Calculated properties

Calculations on tetragonal MgMnGe in P4/nmm, #129 (-2.25% uniaxial deformation along [001]) with LAK yield a N(E) within ~0.2 eV of EF of 0.401 states/eV per atom, a DOS spin polarization near EF of 0.87 % and a maximum atom-resolved spin moment of 3.400 Bohr magnetons. Experiment gives unstrained MgMnGe (P4/nmm) an ordered moment of 3.3 μB (powder, for Mn, 2 K, neutron diffraction).
With GGA-PBE, we obtain for Co4HfZrSi4 in C2/m (+2% biaxial strain in the (100) plane, other dimensions held) a N(E) within ~0.2 eV of EF of 0.626 states/eV per atom, a strain energy per atom of 13.59 meV atom⁻¹ and a ⟨σ∥⟩ (tension positive) of 7.660 GPa.